Calculated properties

hexagonal BN by PBE0@PBE → calculated smallest direct gap 5.519 eV [expt.: BN (hexagonal (layered), P63/mmc): smallest direct gap = 6.42 eV (film, 300 K, photocurrent excitation spectroscopy)]
Ca2ScNbO6 (P4/mmm) by PBE0 → calculated smallest direct gap 3.404 eV
RbBa4Sb3O (I4/mcm), +2% biaxial strain in the (001) plane by DFT-PBE → calculated smallest direct gap 1.068 eV
In2TeSe (R3m), -4.5% biaxial strain in the (0001) plane by DFT (LDA) → calculated smallest direct gap 0.434 eV
ScAlB2N4 (Pm), -2% strain applied along the [001] axis by r2SCAN0 → calculated smallest direct gap 4.615 eV
MgZnO2 (P3m1) by HSE06@PBE → calculated smallest direct gap 3.599 eV [expt.: MgZnO2 (alloy, P63mc): band gap = 4.5 eV (film)]
Al2PAs (R3m), -3% biaxial strain parallel to (0001) by DFT-PBEsol → calculated smallest direct gap 1.938 eV
SnSi2Ge3 (I-4m2) by DFT-PBE (remark: doubtful: the gap is so narrow that the bands may be crossed or inverted) → calculated smallest direct gap 0.127 eV
cubic BaTiO3 by GW (G₀W₀@PBE) → calculated smallest direct gap 3.186 eV [expt.: band gap = 3.41 eV (thermal gap from high-temperature equilibrium conductivity (above 600 C), conductivity minimum vs PO2)]
HfZrW2N4O4 (Cm) by PBE0@PBE → calculated smallest direct gap 3.449 eV
InGa3TeSe3 (P3m1), [1-100], [11-20] shear strain component = +3.6% by GW (G₀W₀@PBEsol) → calculated smallest direct gap 0.748 eV
GeTiO3 (Amm2) by DFT (LDA) → calculated smallest direct gap 2.350 eV
LuScAl2O6 (P4/mmm), using the LuYAl2O6 cell parameters by DFT-PBEsol → calculated smallest direct gap 2.517 eV
Mo2SeTe3 (P3m1) by GW (G₀W₀@PBE) (remark: doubtful: the step to a band edge, which was taken from another method's bands, may not hold here) → calculated smallest direct gap 1.181 eV
CuAu-ordered GaAlN2 (P-4m2), -2% strain applied along the [001] axis by DFT-HSE06 → calculated smallest direct gap 4.212 eV
HfGeSi2O8 (P3m1), under an applied pressure of 3 GPa by HSE06@PBE → calculated smallest direct gap 6.087 eV